DFT results

- SrCl$_2$ in R$\bar{3}$m: DFT (LDA) (remark: doubtful: it relaxed to a cell whose proportions differ from the given one's by over 8%) G$_H$ 9.28 GPa, Young's modulus (Voigt–Reuss–Hill average) 24.98 GPa, elastic constant C$_{11}$ 52.96 GPa, elastic constant C$_{12}$ 29.12 GPa, elastic constant C$_{13}$ 20.52 GPa, elastic constant C$_{33}$ 24.61 GPa; vs experiment: SrCl2 (fluorite, Fm-3m): shear modulus = 16.1 GPa
- Sn$_6$Ba in Cmcm: PET-OMAD-S (machine-learned potential) average volume per atom 33.1 Å³ per atom
- Ce$_2$O$_2$Cl$_5$ in Cmmm, -2.25% biaxial strain in the (010) plane: hybrid DFT (HSE06) D(E) averaged from about 0.2 eV below to about 0.2 eV above E$_F$ 0.373 states/eV per atom
- MnNi3 in I4/mmm: DFT-PBEsol average volume per atom 10.8 Å³ per atom; vs experiment: MnNi3 (Pm-3m): volume = 11.60 Å³/atom (diffraction)
- C$_{18}$H$_{15}$NO$_2$ in P2$_1$, at 1.5 GPa: MACE-MPA-0+D3(BJ) (machine-learned potential) average volume per atom 9.0 Å³ per atom; vs experiment: C18H15NO2 (P21) at ambient pressure: volume = 9.53 Å³/atom (193 K, diffraction)
- C$_4$F$_6$ in R$\bar{3}$m, at 1.5 GPa: MACE-MPA-0+D3(BJ) (machine-learned potential) average volume per atom 12.6 Å³ per atom
- CaTeO$_4$ in I4$_1$/a: DFT-PBEsol B$_0$ 85 GPa
- Ti6Pb2O in P-3m1: PET-MAD-S 1.6 (machine-learned potential) G$_H$ 38.99 GPa, Young's modulus (Voigt–Reuss–Hill average) 104.7 GPa, elastic constant C$_{11}$ 155.0 GPa, elastic constant C$_{12}$ 92.07 GPa, elastic constant C$_{13}$ 74.07 GPa, elastic constant C$_{33}$ 205.0 GPa
- Hg$_5$SnSe$_5$Te in P2/m, at 3 GPa: DFT (r2SCAN) a 7.079 Å, cell parameter along the b axis 4.082 Å, unit-cell parameter c 9.917 Å, density 9.527 g/cm³, average nearest-neighbor distance 2.826 Å, average Hg-site bond length (6 nearest neighbors) 2.891 Å
- Ir$_2$UGe$_2$ in I4/mmm: HSEsol (remark: not the ground state) net magnetization 0.41 Bohr magnetons per atom
- ZrMg$_2$GeN$_4$ in P2/m: PET-OMat-S (machine-learned potential) B$_0$ 176 GPa
- IrNb$_3$ in Pm$\bar{3}$n, -1.2% biaxial strain in the (111) plane: DFT (LDA) D(E) averaged from about 0.2 eV below to about 0.2 eV above E$_F$ 0.695 states/eV per atom
- Mo$_2$WSe$_6$ in P$\bar{6}$m2: HSE06+D3 electron effective mass 0.53 m₀
- LiNi$_2$AgSc$_4$ in R$\bar{3}$m: DFT-PBEsol (remark: without LO-TO splitting) highest Γ-point phonon frequency 403 1/cm
- BiZnSrF in P4/nmm: hybrid DFT (HSE06) theoretical E$_{gap}$ 0.48 eV
- ordered K$_{0.5}$Li$_{0.5}$Sn$_2$Cl$_5$ in I422, at 3 GPa: DFT-PBEsol average volume per atom 22.6 Å³ per atom